DFT results

Within r²SCAN+D4, Bi₂ClLuO₄ [P4/mmm, #123] is found to have a theoretical bandgap of 1.81 eV.
Within HSE06, C₂PdRb₂ [P-31m, #162] is found to have a theoretical bandgap of 2.61 eV. In experiments on C2PdRb2 (P-3m1), the optical gap is 2.77 eV (at the absorption edge's inflection point, at an unstated temperature, by diffuse reflectance, on a powder).
Within r2SCAN, Cs₂F₆InLi [Fm-3m, #225] is found to have a theoretical bandgap of 6.40 eV.
Within r²SCAN+rVV10, BBeZr [P-6m2, #187] is found to have a theoretical bandgap of 0.00 eV.
rock-salt CsH [Fm-3m] was studied in r2SCAN, where its theoretical bandgap equals 2.69 eV. As measured, CsH (Fm-3m) has a band gap of 4.4 eV (at zero pressure).
Within DD-r²SCANH with spin-orbit coupling, InNbO₆Pb₂ [Imm2, #44] is found to have a theoretical bandgap of 4.28 eV.
Within r2SCAN, B₂MoRe [Amm2, #38] is found to have a theoretical bandgap of 0.00 eV.
Within r2SCAN, LiMg₂N₄Tc [Cmc2₁, #36] is found to have a theoretical bandgap of 2.56 eV.